DFT results

Within PBEsol, Pt2Mo-type VNi$_2$ is found to have a volume per atom of 11.0 Å3/atom. As measured, it has a volume of 11.57 Å³/atom (diffraction).
WTa$_2$Al$_8$ (space group No. 12) (-3% uniaxial strain along [001], other dimensions held) was studied in AM05, where its near-Fermi-level density of states (DOS, window half-width ≈ 0.4 eV) equals 0.377 states/eV per atom.
Ta4Ru5Ag (space group C2/m) was studied in PBEsol, where its enthalpy of formation equals -0.19 eV per atom.
Within PET-MAD-S 1.6 (machine-learned potential), β-cesium lead bromide (-2% uniaxial strain along [100]) is found to have an E$_{strained}$ − E$_{unstrained}$ of 0.932 meV per atom and a σ (uniaxial, tension positive) of -0.355 GPa.
Within SevenNet-0 (machine-learned potential), CaYSeS (space group No. 160) is found to have a bulk modulus B of 67 GPa.
MoFe$_2$B$_4$ (space group No. 71) (-1% biaxial strain in the (001) plane) was studied in MACE-MPA-0 (machine-learned potential), where its volume per atom equals 8.1 Å3/atom. Measurements on unstrained MoFe2B4 (Immm) find a volume of 8.47 Å³/atom (diffraction).
CsTlRuF6 (space group F-43m) was studied in SevenNet-l3i5 (machine-learned potential), where its lowest optical phonon frequency at Γ (imaginary shown as negative) equals -48.12 cm-1.
Within vdW-DF, ordered W$_{0.75}$Mo$_{0.25}$O$_3$ (space group No. 47) is found to have a lowest optical phonon frequency at Γ (imaginary shown as negative) of -389.7 cm-1.
FeGeOS (space group No. 129) was studied in r²SCAN+rVV10, where its volume per atom equals 19.0 Å3/atom.
Cd$_2$HgS$_2$Te (space group No. 8) (at 1 GPa) was studied in HSE06, where its volume per atom equals 28.1 Å3/atom.
Within r2SCAN, Ba$_2$SnBi$_5$ (space group No. 107) is found to have an enthalpy of formation of -0.52 eV per atom.
KBaP (space group No. 216) was studied in QSGW, where its calculated bandgap equals 2.30 eV.